aluminum nitride (AlN) | DFT (PBE) | calculated band gap: 4.2 eV [expt.: band gap = 6.2 eV (2H, 300 K)]
ordered Zr$_{0.5}$Ti$_{0.5}$TaSi$_{2}$ (Pmm2, No. 25) | DFT (PBE) | lattice constant a: 3.641 Å | lattice constant b: 7.631 Å | lattice constant c: 4.666 Å | density: 7.856 g/cm³ | mean distance to the nearest neighbour: 2.634 Å | shortest distance from Zr to its first shell of neighbours: 2.676 Å
ordered Cd$_{0.5}$Zn$_{0.5}$S (P3m1, No. 156), +2% uniaxial strain along [0001] | DFT (PBEsol) (remark: doubtful) | mean electronic relative permittivity: 6.247 | long-wavelength refractive index (mean over directions): 2.499
cubic GeTiO$_{3}$ | DFT (PBEsol) | calculated smallest direct gap: 2.073 eV
indium sulfide (InS) (P6$_{3}$/mmc, No. 194) | PET-OMAD-S+D3(BJ) (machine-learned potential) (remark: without LO-TO splitting) | highest zone-center phonon frequency: 300 cm⁻¹ [expt.: InS (Pnnm): highest zone-centre phonon = 317.6 cm⁻¹ (single crystal, 300 K, Raman scattering)]
Na2TiCrO6 (P4/mmm) | LAK (remark: doubtful: it includes the strain energy of another functional's geometry) | formation energy: -2.2 eV per atom
AuCdSn2 (P-6m2), +2.4% uniaxial strain along [11-20] | r2SCAN+D3(BJ) | density of states within about 0.2 eV of the Fermi level: 0.439 states/eV per atom
Sb$_{2}$S$_{3}$, isolated sheet | revPBE+D3(BJ) (remark: doubtful) | hole mass (harmonic mean over directions): 0.455 m_e
ordered Mg$_{0.5}$Zn$_{0.5}$O (R-3m, No. 166) | PBE+D3(BJ) | bulk modulus: 156 GPa
ordered In$_{0.5}$Ga$_{0.5}$Sb (P3m1, No. 156) | PBEsol+D3(BJ) (remark: doubtful) | elastic constant C44: 19.77 GPa | Poisson's ratio (Hill average): 0.300 | Vickers hardness (empirical estimate): 3.548 GPa | longitudinal speed of sound in a polycrystal: 3.792 km/s | transverse speed of sound in a polycrystal: 2.025 km/s | elastic Debye temperature: 214.4 K
scandium yttrium nitride (Sc$_{5}$YN$_{6}$) (P4/mmm, No. 123) | PET-OMat-S+D3(BJ) (machine-learned potential) | bulk modulus: 192 GPa
Pd$_{3}$P$_{2}$S$_{8}$ (P-3m1, No. 164), -3% uniaxial strain along [1-100] | GLLB-SC | hole mass (harmonic mean over directions): 1.458 m_e
ordered Hf$_{0.5}$Zr$_{0.25}$Ti$_{0.25}$S$_{2}$ (P2/m, No. 10), +4.5% uniaxial strain along [010], other dimensions held | PET-OMat-S+D3(BJ) (machine-learned potential) (remark: without LO-TO splitting) | highest zone-center phonon frequency: 339 cm⁻¹
zirconium vanadium ruthenium silicide (Zr$_{2}$VRu$_{3}$Si$_{3}$) (Amm2, No. 38) | optB88-vdW | net magnetic moment: 0.1 μB per atom
Sn$_{2}$CGe (P-4m2, No. 115) | optB88-vdW (remark: without LO-TO splitting) | highest zone-center phonon frequency: 463 cm⁻¹
magnesium zinc oxide (MgZn$_{2}$O$_{3}$) (P-3m1, No. 164) | GW (G0W0 from PBE) | calculated band gap: 3.4 eV [expt.: MgZn2O3 (alloy, P63mc): band gap = 3.99 eV (film, optical transmission)]
V-Ni compound V$_{2}$Ni (Fm-3m, No. 225), at 3 GPa | PET-OMat-S (machine-learned potential) (remark: without LO-TO splitting) | highest zone-center phonon frequency: 236 cm⁻¹
GeBi3SbTe7 (P3m1) | rev-vdW-DF2 | calculated band gap: 0.3 eV
L12 Pt3Sn (Pm-3m) | PET-MAD-S 1.6 (machine-learned potential) | bulk modulus: 177 GPa
Sn3SiGe4 (Cm) | DFT (PBEsol) | lattice constant a: 14.12 Å | lattice constant b: 4.206 Å | lattice constant c: 7.321 Å | density: 5.233 g/cm³ | mean distance to the nearest neighbour: 2.526 Å | β of the conventional cell: 99.87 °
BiSbTe3, sheet, -0.75% uniaxial strain in its plane, at right angles to a shortest lattice vector | HSE06@PBE | calculated smallest direct gap: 1.370 eV
Sc3Al2N5 (R-3m), -4.5% biaxial strain in the (0001) plane, other dimensions held | PET-OMat-S (machine-learned potential) | energy relative to the unstrained cell: 78.69 meV/atom | mean in-plane stress, positive in tension: -29.91 GPa
ordered MnGeSe$_{1.5}$Te$_{0.5}$ (Pm, No. 6) | rev-vdW-DF2 | formation energy: -0.2 eV per atom
B$_{5}$P$_{3}$As$_{2}$ (R3m, No. 160) | GFN1-xTB (tight binding) | bulk modulus: 160 GPa
In2B2N3As (Cm), at 2.5 GPa | PET-MAD-S 1.6 (machine-learned potential) | volume: 12 Å³ per atom
TiAl12 (Im-3) | DFT (PBEsol) | volume: 17 Å³ per atom
chalcopyrite CuGaSe2 (I-42d), at 1 GPa | DFT (PBE) | lowest optical phonon at the zone centre (negative if imaginary): 61.05 cm⁻¹
CaCdF4 (R-3m) | SevenNet-0 (machine-learned potential) | formation energy: -3.0 eV per atom
Al8As5Sb3 (Cm), on the lattice of Ga8As5Sb3 | vdW-DF-cx | calculated band gap: 0.8 eV
Sc3InN4 (Pmmm), +3% shear strain between [100] and [010] | DFT (PBEsol) | calculated smallest direct gap: 0.596 eV
skutterudite IrSb$_{3}$, -2.4% uniaxial strain along [111] | revTPSS | volume: 25 Å³ per atom [expt.: unstrained IrSb3 (Im-3): volume = 24.73 Å³/atom (diffraction)]
GeSc$_{4}$Te$_{7}$ (P-3m1, No. 164) | vdW-DF-cx | hole mass (harmonic mean over directions): 0.400 m_e